DFT results

crystal	symmetry	case	functional	remark	result	measured
VCu<sub>3</sub>	P6<sub>3</sub>/mmc	-	DFT-r2SCAN	-	volume 12.4 Å³ per atom	-
Sr3Al3Ge2TaO14	P321	-	DFT-HSE06	-	density 4.894 g/cm³; mean distance to the nearest neighbour 1.862 Å; lattice constant a 8.334 Å; lattice constant c 5.043 Å; mean distance from the Al site to its 4 nearest neighbours 1.774 Å	-
RbAlI<sub>4</sub>O<sub>12</sub>	C2	-	DFT-HSE06	-	density 4.379 g/cm³; mean distance to the nearest neighbour 1.856 Å; lattice constant a 13.37 Å; lattice constant b 5.398 Å; lattice constant c 9.236 Å; β of the conventional cell 112.5 °	-
Ga5Al2P4Sb3	R3m	-2.4% biaxial strain in the (10-10) plane	PET-OMAD-S (machine-learned potential)	-	volume 23.0 Å³ per atom	-
Ti<sub>5</sub>Mo<sub>4</sub>	P-3m1	-	DFT-HSE06	-	density of states within about 0.2 eV of the Fermi level 0.780 states/eV per atom	-
wolframite-type ScTaO<sub>4</sub>	-	-	PET-MAD-S 1.6 (machine-learned potential)	-	volume 11.6 Å³ per atom	-
Fe<sub>2</sub>PdNi<sub>5</sub>	Pbam	-	MACE-MPA-0 (machine-learned potential)	-	bulk modulus 199 GPa	-
ordered CdSe<sub>0.5</sub>S<sub>0.5</sub>	Pmc2<sub>1</sub>	-	HLE17	-	onset of strong absorption (10 per μm) 3.151 eV; reflectance at 589 nm 17.96 %; refractive index at 589 nm 2.454; extinction coefficient at 589 nm 0.182; refractive index at 193 nm 1.574; extinction coefficient at 193 nm 0.838	CdSe0.5S0.5 (alloy, P63mc): refractive index 2.35 (film, transmission)
C<sub>31</sub>H<sub>19</sub>N<sub>3</sub>	Cc	at a pressure of 3 GPa	HSE06+D3(BJ)	-	electron effective mass 3.88 electron masses	-
Ta<sub>7</sub>Pt<sub>6</sub>	R-3m	-	DFT-HSE06	-	formation energy -0.62 eV per atom	-
Au<sub>5</sub>NiSb	P4/mmm	-	DFT-HSE06	doubtful	transverse speed of sound in a polycrystal 1.321 km/s; elastic Debye temperature 167.8 K	-
Ge2Bi2S2Te3	R3m	-	OFR2	-	theoretical smallest direct gap 0.761 eV	-
Ba2CdS3	Pnma	-	MACE-MPA-0 (machine-learned potential)	-	formation energy -1.62 eV per atom	-
La<sub>5</sub>Ag<sub>2</sub>Sn	I4/mcm	-	DFT-r2SCAN	-	density 6.820 g/cm³; mean distance to the nearest neighbour 3.234 Å; lattice constant a 8.559 Å; lattice constant c 13.68 Å; mean distance from the Ag site to its 9 nearest neighbours 3.250 Å	-
ordered Zr<sub>0.5</sub>Ti<sub>0.5</sub>Te<sub>2</sub>	P2/m	-	r²SCAN+rVV10	doubtful: the average over energy may be far from the value at the Fermi level itself, and can even change the other way	density of states within about 0.2 eV of the Fermi level 0.306 states/eV per atom	-
Ag<sub>4</sub>Zn<sub>2</sub>Sn<sub>2</sub>SOTe<sub>6</sub>	Cm	-	MACE-MPA-0 (machine-learned potential)	-	lowest optical phonon at the zone centre (negative if imaginary) 31.68 cm⁻¹	-
Nb<sub>2</sub>Ir<sub>5</sub>Mn	Amm2	-	PET-OMat-S (machine-learned potential)	without LO-TO splitting	highest zone-center phonon 242 cm⁻¹	-
Ba<sub>2</sub>MnNbO<sub>6</sub>	Fm-3m	spin-polarized, FM	AM05	-	density of states within about 0.4 eV of the Fermi level 0.231 states/eV per atom; spin polarisation near the Fermi level 48.56 %; largest spin moment on one atom 3.159 μB	-
In<sub>3</sub>AlP<sub>3</sub>As	Amm2	-	BEEF-vdW	-	formation energy -0.28 eV per atom	-
MoRu3Si2	P4/mmm	-	r²SCAN-L	-	density of states within about 0.2 eV of the Fermi level 0.420 states/eV per atom	-
ordered Ge<sub>0.8</sub>Si<sub>0.2</sub>C	Cm	+0.5% [010] uniaxial strain	DFT-PBEsol	-	theoretical band gap 0.00 eV	-
ScVIr<sub>6</sub>	P4/mmm	-	PET-OMat-S (machine-learned potential)	-	elastic constant C44 210.7 GPa; Poisson's ratio (Hill average) 0.256; longitudinal speed of sound in a polycrystal 5.162 km/s; transverse speed of sound in a polycrystal 2.957 km/s; elastic Debye temperature 399.0 K	-
Magnéli phase W<sub>10</sub>O<sub>29</sub>	-	+3.6% shear deformation between [001] and [010]	mBEEF	-	density of states within about 0.4 eV of the Fermi level 0.111 states/eV per atom	-
LiCrS<sub>2</sub>	C2/m	at a pressure of 3 GPa	mBJ	-	magnetic moment 0.00 μB per atom	-
beta-tin Si	I41/amd	-	DFT-r2SCAN	-	volume 15.3 Å³ per atom	Si (Fd-3m): volume 20.02 Å³/atom (diffraction)
Nb<sub>3</sub>In	P4/mmm	-	vdW-DF2	-	density of states within about 0.2 eV of the Fermi level 0.727 states/eV per atom; shear modulus (Hill average) 48.32 GPa; Young's modulus (Hill average) 127.7 GPa; elastic constant C11 185.2 GPa; elastic constant C12 103.1 GPa; elastic constant C13 91.77 GPa	-
CaPt2GeSi	P4/nmm	-	DFT-r2SCAN	-	lattice constant a 4.279 Å; lattice constant c 9.869 Å; density 9.757 g/cm³; mean distance to the nearest neighbour 2.585 Å	-
B4 MgSe	-	-2.25% uniaxial deformation along [11-20], cell otherwise fixed	WC	-	electron effective mass 0.19 electron masses	-
C4H10Cl2N6O4Zn	P21/c	at 8 GPa	DFT-PBEsol	without LO-TO splitting	highest zone-center phonon 3413 cm⁻¹	-
In5GaAlN7	R3m	-1% uniaxial strain along [0001]	DFT-PBEsol	-	volume 11.4 Å³ per atom	-
WTi<sub>2</sub>IrO<sub>8</sub>	Cmm2	at a pressure of 15 GPa	DFT-PBEsol	-	volume 10.1 Å³ per atom	-
C<sub>5</sub>FeSe<sub>5</sub>	C2/c	-	rVV10	-	hole mass (harmonic mean over directions) 1.116 m_e	-